We ran r²SCAN on PtF6 (space group R-3) and found that its ΔE<sub>f</sub> is -1.2 eV per atom.
When LaYI3 (space group C2/m) is calculated with r²SCAN+rVV10, the ΔE<sub>f</sub> is -1.4 eV per atom.
We ran r²SCAN on SnNiNa (space group P4/nmm) and found that its ΔE<sub>f</sub> is -0.1 eV per atom.
When RbAs (space group P3<sub>1</sub>21) is calculated with HSEsol, the ΔE<sub>f</sub> is -0.4 eV per atom.
When Al<sub>4</sub>Zn<sub>4</sub>Ba (space group F-43m) is calculated with r²SCAN, the ΔE<sub>f</sub> is -0.1 eV per atom.
When Mo<sub>2</sub>N (space group P-31m) is calculated with r²SCAN, the ΔE<sub>f</sub> is -0.3 eV per atom. When Mo2N (I41/amd) is measured, the formation enthalpy is -81.89 kJ/mol, or -0.2829 eV/atom (powder, 298 K, combustion calorimetry).
When VTlCl<sub>3</sub> (space group Pnma) is calculated with r²SCAN+rVV10, the ΔE<sub>f</sub> is -1.6 eV per atom.
We ran HSE06 on BeMgSe<sub>2</sub> (space group Cmmm) and found that its ΔE<sub>f</sub> is -1.1 eV per atom.
We ran r²SCAN on CoTaHf (space group Fmmm) and found that its ΔE<sub>f</sub> is -0.2 eV per atom.
We ran r²SCAN on SnZrBa<sub>2</sub>O<sub>6</sub> (space group Fm-3m) and found that its ΔE<sub>f</sub> is -3.1 eV per atom.
When Cs4Au3I13 (space group Im-3) is calculated with PBEsol, the ΔE<sub>f</sub> is -0.7 eV per atom.
When Bi<sub>2</sub>GaCa<sub>3</sub>Ba<sub>3</sub> (space group P-62m) is calculated with r²SCAN, the ΔE<sub>f</sub> is -0.8 eV per atom.
When TaBa<sub>2</sub>TlO<sub>6</sub> (space group Fm-3m) is calculated with PBE, the ΔE<sub>f</sub> is -2.4 eV per atom.
When BiPtCs<sub>6</sub> (space group Fm-3m) is calculated with r²SCAN, the ΔE<sub>f</sub> is -0.1 eV per atom.
We ran r²SCAN+rVV10 on AuLiCl<sub>2</sub> (space group P4<sub>2</sub>/mcm) and found that its ΔE<sub>f</sub> is -1.1 eV per atom.
We ran PBE on Sn<sub>2</sub>Ni<sub>2</sub>Sm (space group P2<sub>1</sub>/m) and found that its ΔE<sub>f</sub> is -0.5 eV per atom.